| Crystal | Space group | Case | Theory | Remark | Largest spin moment on one atom [μB] | experimental value |
|---|---|---|---|---|---|---|
| Ba5Sb4 | P21/c | Pb on the Sb site (7-fold site), on 1 of 16 sublattice sites | r2SCAN+rVV10 | doubtful: differences from other cells or methods may come from unequal k-meshes, smearings or other settings | 0.414 | - |
| β-Mg2SiO4 | - | Mo on the Mg site (site 2 of 3), on 1 of 16 sublattice sites | AK13 | doubtful: differences from other cells or methods may come from unequal k-meshes, smearings or other settings | 1.787 | - |
| BaSrCrO4(010) slab | P21/m | 11.5 Å thin film | HISS | - | 1.636 | - |
| Cs2PuO2Cl4 | C2/m | - | DFT-PBEsol | - | 1.632 | - |
| Y2CuS2Te2O14 | P-1 | - | EV93 | - | 0.641 | - |
| PaCl4(001) slab | I41/amd | 11.2 Å thin film | DFT-HSE06 | - | 0.908 | - |
| Na4NpO5 | I4/m | - | DFT-r2SCAN | - | 0.977 | - |
| orthorhombic perovskite NdScO3 | - | - | DFT-PBEsol | - | 2.861 | ordered moment = 2.07 μB (for Nd, 0.5 K, powder neutron diffraction) |